First-principles data

According to r²SCAN+D3(BJ), C6H6N4O2 [P-1] (-3% biaxial strain in the (001) plane) has a calculated smallest direct gap of 2.735 eV.
At the hybrid DFT (HSE06) level, MnBaSb2O8 [C2/m, #12] (spin spiral with a rotation angle of 120°) shows a net magnetic moment of 0.00 μB/atom.
According to r²SCAN-L, zirconium triselenide [P21/m, #11] (+3% biaxial strain in (001), no Poisson relaxation) has a median energy of the optical transitions of 4.146 eV.
At the PET-MAD-S 1.6 (machine-learned potential) level, Zn4Sn3SiP8 [C2] (+1.2% biaxial strain in the (001) plane) shows an energy relative to the unstrained cell of 2.908 meV/atom and a mean in-plane stress, positive in tension of 1.763 GPa.
At the DFT (PBEsol) level, Cr7Ge [Pm-3, #200] (-2% equibiaxial strain in (111)) shows a volume of 11.3 Å³/atom.
According to DFT (LDA), platinum ditelluride [P-3m1, #164] (+2% biaxial strain in (0001), no Poisson relaxation) has a calculated band gap of 0.00 eV. When PtTe2 (1T monolayer, P-3m1) is measured, the band gap is 0.51 eV (monolayer, film, scanning tunneling spectroscopy).
According to DFT (r2SCAN), ordered Fe2In0.5Ga0.5N [P-6m2, #187] (remark: doubtful) has a lowest optical phonon at the zone centre (negative if imaginary) of 62.17 cm⁻¹.
At the MACE-MPA-0 (machine-learned potential) level, MnGaB [Cmmm] (remark: without LO-TO splitting) shows a highest zone-center phonon frequency of 767 cm-1.
According to optB88-vdW, C5H13Cl3N2Zn [P21, #4] has a mean electron effective mass of 1.11 m_e.
According to r²SCAN+D3(BJ), C16H14IN3S2 [P1, #1] (remark: doubtful) has a hole mass (harmonic mean over directions) of 8.083 m_e.
According to DFT (r2SCAN), PtCdLa2O6 [R-3, #148] (uniaxial strain ε = -1.2% along [1-100]) has a volume of 13.7 Å³/atom.
At the DFT (PBEsol) level, CoMnTi6 [I4/mmm, #139] (at 1.5 GPa) shows a calculated band gap of 0.00 eV.
At the DFT (PBEsol) level, NbCrBa2O6 [Fm-3m, #225] (remark: not the ground state) shows a shear modulus (Hill average) of 107.1 GPa, a Young's modulus (Hill average) of 266.7 GPa, an elastic constant C11 of 317.7 GPa, an elastic constant C12 of 102.3 GPa, an elastic constant C44 of 106.7 GPa and a largest spin moment on one atom of 2.627 μB.
At the PBEsol+DMFT level, Ru4WTi5 [P4/mmm, #123] (at 4 GPa) shows a calculated band gap of 0.00 eV.
At the DFT (r2SCAN) level, Cr2Ta3 [I4/mmm, #139] shows a lattice constant a of 3.114 Å, a lattice constant c of 15.82 Å, a density of 14.00 g/cm³, a mean distance to the nearest neighbour of 2.656 Å, a shortest distance from Ta to its first shell of neighbours of 2.645 Å and a longest distance from Ta to its first shell of neighbours of 3.331 Å.
At the MS-PBEl level, ordered TiS1.25Te0.75 [Pm, #6] (remark: doubtful: it includes the strain energy of another functional's geometry) shows a formation energy of -1.09 eV/atom.
According to HSE06+D3, C10H8BrNO2S [P-1] has a calculated band gap of 4.64 eV.
At the hybrid DFT (HSE06) level, SbTlF6 [R-3] (remark: doubtful: it includes the strain energy of another functional's geometry) shows a formation energy of -2.34 eV/atom.
According to DFT (r2SCAN), NiZr6Ge2 [P-62m, #189] has a density of states within about 0.2 eV of the Fermi level of 1.033 states/eV per atom.
At the DFT (r2SCAN) level, ordered Ca2AlGeAs0.5P0.5 [Pm, #6] (cell parameters taken from Sr4Al2Ge2AsP) shows a mean distance to the nearest neighbour of 2.639 Å and a mean distance from the Ca site to its first shell of neighbours of 3.292 Å.
At the DFT (LDA) level, BAl4PSb4 [R3m, #160] shows a density of states within about 0.2 eV of the Fermi level of 0.029 states/eV per atom.
According to HLE16, ordered Mg0.25Cd0.75Se0.75Te0.25 [P3m1, #156] has a mean electron effective mass of 0.20 m_e.
According to DFT (PBEsol), Rb2CaMgBi2 [P-4m2] (remark: without LO-TO splitting) has a highest zone-center phonon frequency of 205 cm-1.
According to DFT (r2SCAN), copper cadmium tin sulfide [P1, #1] has a density of 4.720 g/cm³, a mean distance to the nearest neighbour of 2.331 Å, a lattice constant a of 6.767 Å, a lattice constant b of 6.770 Å and a lattice constant c of 7.893 Å. In experiments on Cu2CdSnS4 (tetragonal, I-42m), the density is 4.77 g/cm³ (X-ray density).
According to DFT (r2SCAN), La2S2HF [P-6m2, #187] has a mean electron effective mass of 0.48 m_e.
At the r²SCAN+rVV10 level, Bi2Pb2S5 [P-3m1, #164] (ordered, space group P-3m1, 0% unlike pairs) (remark: doubtful: it includes the strain energy of another functional's geometry) shows a formation energy of -0.41 eV/atom.
According to HSE06+D3(BJ), C12H4Cl4S4 [P21/c] (at 1 GPa) (remark: doubtful) has a mean electron effective mass of 9.15 m_e.
At the DFT (PBEsol) level, ZnPb2F6 [I4/mmm, #139] shows an onset of strong absorption (10 per μm) of 4.812 eV, a reflectance at 589 nm of 10.80 %, a refractive index at 589 nm of 1.979, an extinction coefficient at 589 nm of 0.000, a refractive index at 193 nm of 2.119 and an extinction coefficient at 193 nm of 1.106.
According to PET-OMAD-S (machine-learned potential), Al5RhTa [P4/mmm, #123] has a formation energy of -0.43 eV/atom.
At the MS-PBEl level, Co3Mn2Ge [P-3m1, #164] (at 6 GPa) shows a density of states within about 0.2 eV of the Fermi level of 0.329 states/eV per atom, a spin polarisation near the Fermi level of 99.12 % and a largest spin moment on one atom of 3.033 μB.
According to DFT (r2SCAN), Ti2TaO6 [P-31m, #162] (ordered, space group P-31m, 67% unlike pairs) has a volume of 10.7 Å³/atom.
According to DFT (r2SCAN), Zn3AuSr4 [Pmm2, #25] has a density of states within about 0.2 eV of the Fermi level of 0.744 states/eV per atom, a shear modulus (Hill average) of 11.57 GPa, a Young's modulus (Hill average) of 30.69 GPa, a Poisson's ratio (Hill average) of 0.326, a longitudinal speed of sound in a polycrystal of 2.990 km/s and a transverse speed of sound in a polycrystal of 1.520 km/s.